{"compound": "TiZr₂SiO₈", "space_group": "Cmmm", "method": "r²SCAN", "bulk modulus [GPa]": 240}
{"compound": "Al₂PAs", "space_group": "P3m1", "system": "[0001] axis strained uniaxially by +2%", "method": "r2SCAN+D3(BJ)", "theoretical smallest direct gap [eV]": 2.510}
{"compound": "InBN₂", "space_group": "P3m1", "method": "GGA-PBEsol", "electron effective mass [electron masses]": 0.18}
{"compound": "MoTe₂", "system": "2D slab, uniaxial strain of +1.5% in the sheet plane, transverse to the shortest primitive vector", "method": "HSE06@PBE", "theoretical band gap [eV]": 1.65}
{"compound": "InSc₅N₆", "space_group": "P2/m", "method": "HSE", "theoretical smallest direct gap [eV]": 1.558}
{"compound": "AlBN₂", "space_group": "R3m", "system": "biaxially strained by +1% in the (0001) plane, cell otherwise fixed", "method": "PBE0@PBE", "theoretical band gap [eV]": 5.12}
{"compound": "wurtzite GaP", "space_group": "P63mc", "system": "+0.75% biaxial strain in the (0001) plane", "method": "HSE06@PBE", "theoretical smallest direct gap [eV]": 1.996, "measured": "GaP (P63mc): band gap = 2.19 eV (nanostructure, film, 10 K, photoluminescence excitation)"}
{"compound": "Zr₂Sr₃O₇", "space_group": "I4/mmm", "method": "SevenNet-l3i5 (machine-learned potential)", "formation energy [eV per atom]": -3.12}
{"compound": "SnGeS2", "space_group": "Pmc21", "method": "HSE06@PBE", "theoretical smallest direct gap [eV]": 1.588}
{"compound": "InF₃", "space_group": "Pm-3m", "method": "GGA-PBEsol", "formation energy [eV per atom]": -2.48, "measured": "InF3 (R-3c): formation enthalpy = -1189.9 kJ/mol (298 K)"}
{"compound": "TiO2", "space_group": "P6222", "method": "GGA-PBEsol", "remark": "without LO-TO splitting", "highest zone-center phonon [cm⁻¹]": 975, "measured": "TiO2 (rutile, P42/mnm): highest zone-centre phonon = 826 cm⁻¹ (Raman-active B2g mode)"}
{"compound": "Sn₄SSe₇", "space_group": "C2", "system": "with the lattice vectors of Ge₄SSe₇", "method": "r²SCAN", "mean distance to the nearest neighbour [Å]": 2.490, "mean distance from the Sn site to its 4 nearest neighbours [Å]": 2.505}